Simulation summary

cubic NaLi2Bi in Fm-3m
functional: HSE06 hybrid DFT
calculated band gap: 0.84 eV

orthorhombic thallium manganese trichloride in Pnma
functional: r2SCAN+U+rVV10
calculated band gap: 4.48 eV

orthorhombic Cs5PtAu3 in Cmcm
functional: r2SCAN meta-GGA
calculated band gap: 1.48 eV

HoCoIn5 in P4/mmm
functional: GGA-PBE
remark: 4f levels left out
calculated band gap: 0.00 eV

orthorhombic PdZr2O5 in Cmmm
functional: HSE06 hybrid DFT
calculated band gap: 2.16 eV

triclinic Cs2NiFeO4 in P-1
functional: r2SCAN+U
calculated band gap: 0.89 eV

CaIn2Te4 in I422
functional: r2SCAN meta-GGA
calculated band gap: 1.05 eV

trigonal Ba3MgTaNbO9 in P3m1
functional: r2SCAN meta-GGA
calculated band gap: 3.53 eV

Ag2Se in P63/m
functional: HSE06 hybrid DFT
calculated band gap: 2.51 eV
lab value: Ag2Se (P212121): band gap = 0.07 eV (approximate)

cubic Cs2PbCdF6 in Fm-3m
functional: r2SCAN+rVV10
calculated band gap: 4.27 eV

GaAl3O6 in Pmn21
functional: HSE06 hybrid DFT
calculated band gap: 5.80 eV
lab value: GaAl3O6 (alloy, R-3c): band gap = 7.88 eV (film, XPS energy-loss onset)

triclinic Ba5HTe2F7 in P1
functional: GW (G0W0@HSE06)
calculated band gap: 3.28 eV

orthorhombic AgHgSBr in Pmc2_1, start: r²SCAN
functional: GW (G0W0@r2SCAN)
calculated band gap: 2.86 eV

Li4NiCo3O8 in R-3m
functional: r2SCAN meta-GGA
calculated band gap: 0.00 eV

hexagonal LaPt2Sn in P6_3/mmc
functional: GGA-PBE
calculated band gap: 0.00 eV

tetragonal SrSnS2 in P4_12_12
functional: r2SCAN+rVV10
calculated band gap: 0.54 eV

hexagonal NaSrSb in P-62m
functional: HSE06 hybrid DFT
calculated band gap: 1.58 eV

ErZnAsO in P4/nmm
functional: r2SCAN meta-GGA
remark: 4f levels left out
calculated band gap: 1.55 eV

tetragonal AuAlS2 in I-42d
functional: r2SCAN+rVV10
calculated band gap: 1.27 eV

trigonal VBrCl in P3m1
functional: r2SCAN+rVV10
calculated band gap: 2.42 eV

trigonal K3AuSn2O3 in P-3m1
functional: HSE06 hybrid DFT
calculated band gap: 1.51 eV

monoclinic LaLuAu2O4 in C2/m
functional: HSE06 hybrid DFT
calculated band gap: 3.61 eV

tetragonal Rb2SbBrCl4 in I4mm
functional: HSE06 hybrid DFT
calculated band gap: 3.90 eV

cubic Cs3CoF5 in P-43m
functional: HSE06 hybrid DFT
calculated band gap: 4.55 eV

rhombohedral Ba2BeWO6 in R3m
functional: PBE0
calculated band gap: 5.77 eV

Sr2CuSbO6 in I4/m
functional: r2SCAN meta-GGA
calculated band gap: 0.54 eV

tetragonal Tl2PbSnTe4 in I-42m
functional: HSE06 hybrid DFT
calculated band gap: 0.63 eV

tetragonal CsAgCl2 in I4/mcm
functional: HSE06 hybrid DFT
calculated band gap: 3.44 eV
lab value: CsAgCl2 (Cmcm): optical gap = 4.17 eV (powder, UV-vis spectrum)

hexagonal TlLuTe2 in P6_3/mmc
functional: HSE06 hybrid DFT
calculated band gap: 0.79 eV

312 MAX phase Ti3SnC2
functional: r2SCAN meta-GGA
calculated band gap: 0.00 eV

GeH3Br in Cmc21
functional: HSE06 hybrid DFT
calculated band gap: 5.28 eV

rock-salt RbI in Fm-3m
functional: HSEsol
calculated band gap: 4.79 eV
lab value: band gap = 6.1 eV (rocksalt)